| formula | space group | case | method | remark | result | experimental value |
|---|---|---|---|---|---|---|
| Cd₂S₃Zn | I4̄m2, tetragonal | ε = +3% along [100], all other strain components zero | MACE-MPA-0 (machine-learned potential) | - | strain-induced change in total energy 5.734 meV/atom; uniaxial stress σ (positive in tension) 2.476 GPa | - |
| As₄Fe₄KSr | C2/m, monoclinic | ε_[001] = -0.5%, uniaxial | PBEsol | - | density of states N(E) averaged over approximately EF ± 0.2 eV 0.812 states/eV per atom | - |
| GeN₈Si₅ | Pm, monoclinic | under biaxial strain of +2.4% in the (010) plane | AM05 | - | calculated energy gap 3.57 eV | - |
| CoFe₇ | Im3̄m, cubic | under biaxial strain of -1% in the (001) plane | r2SCAN | - | density of states N(E) averaged over approximately EF ± 0.2 eV 0.651 states/eV per atom; spin polarization near the Fermi level -62.01 %; highest spin magnetic moment among all atomic sites 2.729 Bohr magnetons; strain-induced change in total energy 1.421 meV/atom; average of the two in-plane principal stresses (tension taken as positive) -1.964 GPa | - |
| Mo₂Ti | P3̄m1, trigonal | - | MACE-MPA-0 (machine-learned potential) | without LO-TO splitting | highest Γ-point phonon frequency 235 1/cm | - |
| CaGeSb₂Zn | P6̄m2, hexagonal | - | LDA | doubtful: it includes the strain energy of another functional's geometry | ΔHf -0.23 eV/atom | - |
| Hf₄N₅Ru | I4/mmm, tetragonal | - | PET-MAD-S 1.6 (machine-learned potential) | - | cell volume per atom 11.4 Å³/atom | - |
| zirconium chloronitride (ZrNCl) | R3̄m, rhombohedral | P = 3 GPa | PBE+D3(BJ) | without LO-TO splitting | highest Γ-point phonon frequency 612 1/cm | ZrNCl (R-3m) at ambient pressure: highest zone-centre phonon 601 cm⁻¹ (Raman scattering) |
| Al2PAs | R3m | +3% uniaxial strain along [0001] | GW (G0W0 from PBE) | - | calculated minimum vertical band gap 2.908 eV | - |
| cubic SrTiO3 | Pm-3m | +1.5% uniaxial strain along [111], other dimensions held | PBE | doubtful: it includes the strain energy of another functional's geometry | strain-induced change in total energy -10.19 meV/atom | - |
| Mg₈S₇Se | P3m1, trigonal | ε_[11̄00] = -0.5%, uniaxial | SevenNet-l3i5 (machine-learned potential) | - | cell volume per atom 23.5 Å³/atom | - |
| La₂LuO₆Y | Pm, monoclinic | - | PBE | - | electron band mass 1.42 m0 | - |